Calculated properties

Sn2VS2Se4 in Cm, no. 8, +0.75% equibiaxial strain in (001) by PBE+D3(BJ) => computed E_gap 0.00 eV
SnSi3C2Ge2 in Amm2, no. 38 by SCAN => mean density of states in a window of roughly ±0.2 eV centred on EF 0.207 states/eV per atom
corundum-type Ga2O3 by GGA-PBEsol => cell volume per atom 9.7 Å^3/atom [measured: Ga2O3 (C2/m): volume 10.44 Å³/atom (273 K, diffraction)]
Hf2SrBaO6 in Fm-3m, no. 225 by GGA-PBEsol => E_form -3.48 eV atom⁻¹